Computed values

Within SCAN+rVV10, K2AcLaSe4 [P2/m] is found to have a formation energy of -2.06 eV/atom.

Hf3TiPd2 [P4mm] (biaxially strained by -1.6% in the (001) plane) was studied in MACE-MPA-0 (machine-learned potential), where its energy relative to the unstrained cell equals 3.418 meV/atom and its mean in-plane stress, positive in tension equals -1.821 GPa.

TiWV2Ge2 [P4mm] was studied in SCAN, where its formation energy equals -0.39 eV/atom.

In the lab, unstrained PbTe (Fm-3m) shows a highest zone-centre phonon of 31.7 cm⁻¹ (a transverse optical mode, at 300 K). Within HSE06, PbTe [P6_3/mmc] (uniaxial [11-20] strain of -1.6%) (remark: without LO-TO splitting) is found to have a highest zone-center phonon of 109 cm-1.

Within HSE06, Fr2ScInI6 [Fm-3m] (on the lattice of Fr2YInI6) is found to have a theoretical smallest direct gap of 3.178 eV.

Within MACE-MPA-0 (machine-learned potential), CuAlSnS4 [I-4] (lattice parameters set to CuAlSnSe4 values) is found to have a lowest optical phonon at the zone centre (negative if imaginary) of 70.57 cm⁻¹.

Within HSE06, MoSnPtS6 [Cm] (remark: doubtful) is found to have a theoretical band gap of 0.29 eV.

BaInGa3 [I-4m2] (biaxially strained by +1% in the (001) plane) was studied in r2SCAN, where its strain normal to the (001) plane equals -0.796 %.

Within LDA, MgNbGa2 [P4/mmm] is found to have a bulk modulus of 118 GPa.

In2Ga2PSb3 [Cm] (6 GPa) was studied in SevenNet-l3i5 (machine-learned potential) (remark: without LO-TO splitting), where its highest zone-center phonon equals 369 cm-1.

Within r2SCAN, Ta3V2N5 [P-6m2] is found to have a volume of 9.9 Å³/atom.

Within r2SCAN, Sr3Zn3Bi2AsH3 [R3] is found to have a volume of 21.2 Å³/atom.

CaCdSe2 [R-3m] was studied in PBEsol, where its electron effective mass equals 0.13 m_e.

Within r²SCAN+D4, Ga3Al2Bi5 [C2] is found to have a formation energy of 0.01 eV/atom.

Ti6AuPd [Pm-3] was studied in rev-vdW-DF2, where its density of states within about 0.2 eV of the Fermi level equals 1.216 states/eV per atom.

WPt3 [Pm-3m] was studied in PBEsol, where its theoretical band gap equals 0.00 eV.

Cd2Zn2S3Se [Pm] was studied in PET-OMat-S (machine-learned potential), where its shear modulus (Hill average) equals 22.32 GPa, its Young's modulus (Hill average) equals 59.22 GPa, its Poisson's ratio (Hill average) equals 0.327, its longitudinal speed of sound in a polycrystal equals 4.339 km/s, its transverse speed of sound in a polycrystal equals 2.201 km/s and its elastic Debye temperature equals 254.9 K.

Hf2V2CN2 [Imm2] was studied in MACE-MPA-0 (machine-learned potential), where its formation energy equals -1.02 eV/atom.

Na2LaScSeS3 [Pm] (-1% biaxial strain in the (010) plane) was studied in r2SCAN, where its static dielectric constant equals 16.6.

Mg2SeTe [P3m1] (biaxially strained by -1% in the (0001) plane) was studied in BLYP+D3(BJ), where its energy relative to the unstrained cell equals 1.444 meV/atom and its mean in-plane stress, positive in tension equals -0.801 GPa.

Within r2SCAN, Al3InSnO8 [Cm] is found to have a static dielectric constant of 8.9.

Within r2SCAN, NbCoSi [F-43m] (remark: without LO-TO splitting) is found to have a highest zone-center phonon of 336 cm-1.

ScTiCu [P4/nmm] was studied in PBEsol+SOC, where its density of states within about 0.2 eV of the Fermi level equals 1.350 states/eV per atom.

Sr3STe2 [I4/mmm] was studied in rev-vdW-DF2, where its hole mass (harmonic mean over directions) equals 0.352 m_e.

Within GAM, CaS3 [Aea2] (biaxially strained by -2.25% in the (001) plane) is found to have a lowest optical phonon at the zone centre (negative if imaginary) of 43.92 cm⁻¹, a mean electronic relative permittivity of 5.032 and a long-wavelength refractive index (mean over directions) of 2.243.

Within PBE0, Zr3GeO8 [P-43m] (lattice parameters set to Zr3SnO8 values) is found to have a theoretical band gap of 6.28 eV.

Within PET-MAD-S 1.6 (machine-learned potential), CsHgBiF6 [P312] (remark: without LO-TO splitting) is found to have a highest zone-center phonon of 415 cm-1.

Within r2SCAN, Hf3SnO8 [P-43m] is found to have a Poisson's ratio (Hill average) of 0.409, a longitudinal speed of sound in a polycrystal of 5.589 km/s, a transverse speed of sound in a polycrystal of 2.198 km/s and an elastic Debye temperature of 334.1 K.

Within LDA, Zr6GaSi [Pm-3] is found to have a volume of 19.3 Å³/atom.

Within EAM (force field), Ti3Cu4 [I4/mmm] (+2% biaxial strain in (001), no Poisson relaxation) (remark: doubtful: it relaxed to a cell whose proportions differ from the given one's by over 8%) is found to have an energy relative to the unstrained cell of 7.586 meV/atom and a mean in-plane stress, positive in tension of 3.910 GPa.

Rb2K2AuICl2 [P2/m] was studied in r²SCAN+SOC, where its volume equals 38.8 Å³/atom.

Within HSE06, Sb4AlP4As [I-4m2] is found to have a formation energy of 0.25 eV/atom.